First-principles data

PbS in No. 194 by PBE => mean atomic volume 33.0 Å^3/atom; vs expt.: PbS (Fm-3m): volume 25.86 Å³/atom (120 K, diffraction)
Hg₂TeCl₂ in No. 11 by r2SCAN+rVV10 => mean atomic volume 29.2 Å^3/atom
KZnSb₂ in No. 129 by r2SCAN+rVV10 => mean atomic volume 29.9 Å^3/atom
PtAl₂Cl₂ in No. 164 by r2SCAN+rVV10 => mean atomic volume 25.1 Å^3/atom
SrZrO₃ in No. 127 by r2SCAN => mean atomic volume 14.0 Å^3/atom; vs expt.: SrZrO3 (Pnma): volume 13.79 Å³/atom (diffraction)
MoO(PO₄) in No. 85 by r2SCAN+U => mean atomic volume 11.7 Å^3/atom; vs expt.: MoO(PO4) (Cc): volume 12.23 Å³/atom (300 K, diffraction)
LiNb₂Se₄ in No. 164 by r2SCAN+rVV10 => mean atomic volume 19.7 Å^3/atom
NiTiS₂ in No. 164 by r2SCAN => mean atomic volume 14.3 Å^3/atom
Li₂UPd₂ in No. 139 by r2SCAN => mean atomic volume 17.3 Å^3/atom
tavorite-type Fe(SO₄)F in No. 15 by r2SCAN => mean atomic volume 11.8 Å^3/atom
Cs₂NaMoF₆ in No. 225 by PBEsol => mean atomic volume 17.0 Å^3/atom
Sr₂CoIrO₆ in No. 2 by r2SCAN+U => mean atomic volume 12.6 Å^3/atom
Rb₂PtH₂ in No. 139 by r2SCAN => mean atomic volume 23.2 Å^3/atom
Li₃Ni₂Ga₃O₈ in No. 166 by r2SCAN => mean atomic volume 8.8 Å^3/atom
ordered K₀.₅Li₀.₅F in No. 129 by r2SCAN => mean atomic volume 13.1 Å^3/atom
CsMgP in P4/nmm by HSE06 => mean atomic volume 29.3 Å^3/atom